{"compound": "monoclinic PbSe6Sn5", "space_group": "C2/m, No. 12", "method": "SG4", "energy of formation [eV/atom]": -0.47}
{"compound": "cubic KMg4Sr", "space_group": "F-43m, No. 216", "method": "r2SCAN", "energy of formation [eV/atom]": 0.04}
{"compound": "AuSbS2", "space_group": "Pnma", "method": "rVV10", "energy of formation [eV/atom]": -0.15}
{"compound": "BP", "space_group": "R-3m", "observed": "BP (F-43m): formation enthalpy = -115.5 kJ/mol, or -0.5984 eV/atom (298 K, fluorine combustion calorimetry)", "method": "PBEsol", "energy of formation [eV/atom]": -0.34}
{"compound": "monoclinic CsI4K2Rb", "space_group": "P2/m, No. 10", "method": "MS-PBEl", "energy of formation [eV/atom]": -1.63}
{"compound": "SrHSI", "space_group": "P63mc", "method": "PBEsol", "energy of formation [eV/atom]": -1.34}
{"compound": "monoclinic Na2Se3Zr", "space_group": "C2/m, No. 12", "method": "r2SCAN", "energy of formation [eV/atom]": -1.55}
{"compound": "orthorhombic Ag3AuCa4P4", "space_group": "Imm2, No. 44", "method": "mBEEF", "energy of formation [eV/atom]": -0.86}
{"compound": "rhombohedral AlGa7N8", "space_group": "R3m, No. 160", "method": "PBEsol", "energy of formation [eV/atom]": -0.69}
{"compound": "orthorhombic Al2CaS4", "space_group": "Cccm, No. 66", "method": "PET-OMat-S (machine-learned potential)", "energy of formation [eV/atom]": -1.41}
{"compound": "NbZn3Pt4", "space_group": "I4/mmm", "method": "r2SCAN", "energy of formation [eV/atom]": -0.50}
{"compound": "monoclinic GeI2SeSr4", "space_group": "P2/m, No. 10", "method": "PBEsol", "energy of formation [eV/atom]": -1.47}